First-principles data

LaFeO3 in Pm-3m by revTPSS → net magnetic moment μ 0.5 μB per atom; vs observed: LaFeO3 (orthorhombic perovskite, Pnma): saturation moment per atom = 0.0088 μB (single crystal, in a saturating field, weak ferromagnetic moment of canted antiferromagnet)
VWO5 in Pmn2_1, orthorhombic by LDA → net magnetic moment μ 0.1 μB per atom
WVSe4 in P-6m2, hexagonal by rev-vdW-DF2 → net magnetic moment μ 0.1 μB per atom
NiFe in R-3m, rhombohedral by r2SCAN → net magnetic moment μ 1.7 μB per atom; vs observed: Fe0.5Ni0.5 (alloy, Fm-3m): saturation moment per atom = 1.65 μB (magnetisation)
PrBi2O4Cl in P4/mmm, tetragonal by PBEsol → net magnetic moment μ 0.2 μB per atom
VAsCl in Amm2, orthorhombic, -4.5% biaxial strain in the (100) plane, other dimensions held by PBE+D3(BJ) (remark: doubtful: the cell may not be fully relaxed) → net magnetic moment μ 0.0 μB per atom
NaBa2Mn3O6 in Fmmm by r2SCAN → net magnetic moment μ 0.8 μB per atom
RuCoNi2Al4 in Pmmm, orthorhombic by PBE → net magnetic moment μ 0.0 μB per atom